Computed values

With PBEsol, we obtain for NbRu in P4/mmm (-1.2% uniaxial strain along [110]) a volume of 15.4 A^3/atom. When unstrained NbRu (P4/mmm) is measured, the volume is 15.21 Å³/atom (diffraction).
Calculations on AuCs2AsF6 in Fm-3m with PBE yield a volume of 20.0 A^3/atom.
With rSCAN, we obtain for CoLiO2 in P6_3mc a volume of 8.0 A^3/atom. In the lab, CoLiO2 (R-3m) shows a volume of 8.04 Å³/atom (298 K, diffraction).
With LDA, we obtain for Mo2SSe3 in P3m1 (-0.75% biaxial strain in the (0001) plane) a volume of 18.5 A^3/atom.
With PET-OMAD-S (machine-learned potential), we obtain for CrMoO6 in Amm2 (+2.4% biaxial strain parallel to (001)) a volume of 14.1 A^3/atom.
With LDA, we obtain for K2Ca2AsBi in P4mm a volume of 34.5 A^3/atom.
Calculations on BiSb in P6_3/mmc with PET-OMAD-S (machine-learned potential) yield a volume of 31.7 A^3/atom.
With Tersoff (force field), we obtain for GeSi3 in C2/m (P = 3 GPa) a volume of 20.0 A^3/atom.
With PBE+D3(BJ), we obtain for CaBaH4 in Pmn2_1 a volume of 14.9 A^3/atom.
With PBE, we obtain for TiC in P3m1 a volume of 11.4 A^3/atom. In experiments on TiC (Fm-3m), the volume is 10.13 Å³/atom (diffraction).
With r2SCAN, we obtain for Al3YLa2O9 in P4/mmm (+0.75% biaxial strain parallel to (001)) a volume of 10.7 A^3/atom.
With MACE-MPA-0 (machine-learned potential), we obtain for SrTiO3 in P4mm a volume of 12.3 A^3/atom. In the lab, SrTiO3 (Pm-3m) shows a volume of 11.85 Å³/atom (diffraction).
With EAM (force field), we obtain for NiCoFe2 in P2/m a volume of 11.4 A^3/atom.
Calculations on orthorhombic SnTi3 (-1% strain applied along the [010] axis) with r2SCAN yield a volume of 17.8 A^3/atom.
With PBE, we obtain for CdZnSe2 in P3m1 a volume of 26.6 A^3/atom.
Calculations on PbGaAlTe4 in I222 with PBE yield a volume of 32.9 A^3/atom.
Calculations on SiO2 in P3_121 (+3.6% biaxial strain parallel to (0001)) with LDA yield a volume of 13.2 A^3/atom. Experiment gives unstrained SiO2 (P3221) a volume of 12.58 Å³/atom (298 K, diffraction).
Calculations on InNiLiF6 in P-31c with PBE+U yield a volume of 11.8 A^3/atom.
Calculations on Rh4SbAs in R-3m with PET-OMat-S (machine-learned potential) yield a volume of 17.1 A^3/atom.
Calculations on orthorhombic NiGe in Pnma (-3% biaxial strain in the (010) plane) with MACE-MPA-0 (machine-learned potential) yield a volume of 13.5 A^3/atom. Experimentally, unstrained NiGe (Pnma) has a volume of 13.40 Å³/atom (diffraction).
With SevenNet-l3i5 (machine-learned potential), we obtain for LuTaO4 in P-4m2 (at 2.5 GPa) a volume of 11.0 A^3/atom. Experimentally, LuTaO4 (P2/c) at ambient pressure has a volume of 11.92 Å³/atom (diffraction).
Calculations on ReSb4 in P-1 (-1% biaxial strain parallel to (100)) with PBEsol yield a volume of 25.7 A^3/atom.
With PET-OMAD-S (machine-learned potential), we obtain for Ag2In in Pmm2 a volume of 18.8 A^3/atom.
Calculations on Fe2CuSe4 in Fd-3m with LDA yield a volume of 16.6 A^3/atom.
Calculations on VTaP2 in Pmm2 with PBEsol yield a volume of 14.2 A^3/atom.
Calculations on Sn3Sb4 in P6_3/m with PBE yield a volume of 40.0 A^3/atom.
Calculations on tetragonal BiOCl (-2% strain applied along the [001] axis) with LDA yield a volume of 17.5 A^3/atom. Experimentally, unstrained BiOCl (P4/nmm) has a volume of 18.49 Å³/atom (293 K, diffraction).
With MACE-MPA-0 (machine-learned potential), we obtain for AlFeLa2O6 in P4/mmm (P = 1.5 GPa) a volume of 11.6 A^3/atom.
With LDA+U, we obtain for AlCuTe2 in P3m1 (P = 2 GPa) a volume of 26.1 A^3/atom.
With PBE, we obtain for B2 RuAl in Pm-3m a volume of 13.6 A^3/atom. As measured, it has a volume of 13.39 Å³/atom (diffraction).
With MACE-MPA-0+D3(BJ) (machine-learned potential), we obtain for AlLaO3 in Imma (+2.4% biaxial strain parallel to (001)) a volume of 11.3 A^3/atom. When unstrained AlLaO3 (Pm-3m) is measured, the volume is 11.11 Å³/atom (diffraction).
With PBE+D3(BJ), we obtain for Mo3TaS8 in Pmm2 a volume of 17.6 A^3/atom.